Simulation summary

Experimentally, unstrained Ag3PO4 (P-43n) has a volume of 13.68 Å³/atom (diffraction). Calculations on Ag3PO4 (C2/c, monoclinic) (+1% biaxial strain in the (010) plane) with PET-OMat-S (machine-learned potential) yield a volume of 15 Å³ per atom. Calculations on ordered Hf0.5Zr0.5 (P-6m2, hexagonal) with r2SCAN meta-GGA yield a lattice constant a of 3.218 Å, a lattice constant c of 5.096 Å, a density of 9.802 g/cm³, a mean distance to the nearest neighbour of 3.153 Å, a shortest distance from Zr to its first shell of neighbours of 3.153 Å and a longest distance from Zr to its first shell of neighbours of 3.218 Å. Calculations on CsKMgS2 (P-4m2, tetragonal) with PET-OMAD-S (machine-learned potential) yield a lowest optical phonon at the zone centre (negative if imaginary) of 43.91 cm⁻¹. With DFT (PBE), we obtain for Ta2TiVO8 (Imm2) a density of states within about 0.4 eV of the Fermi level of 0.396 states/eV per atom, a spin polarisation near the Fermi level of 75.08 % and a largest spin moment on one atom of 2.033 μB. With DFT-LDA, we obtain for Pb2ZrTiO6 (P4/mmm, tetragonal) a volume of 13 Å³ per atom. Calculations on InSb3SeTe5 (Pm, monoclinic) with PBE+D3(BJ) yield a lattice constant a of 7.276 Å, a lattice constant b of 4.228 Å, a lattice constant c of 10.01 Å, a density of 6.622 g/cm³, a mean distance to the nearest neighbour of 2.955 Å and a β of the conventional cell of 102.9 °. With RPBE, we obtain for PbSi (F-43m, cubic) a density of states within about 0.2 eV of the Fermi level of 0.089 states/eV per atom. With PET-OMAD-S (machine-learned potential), we obtain for chalcopyrite ZnSnSb2 an energy of formation of 0.0 eV per atom.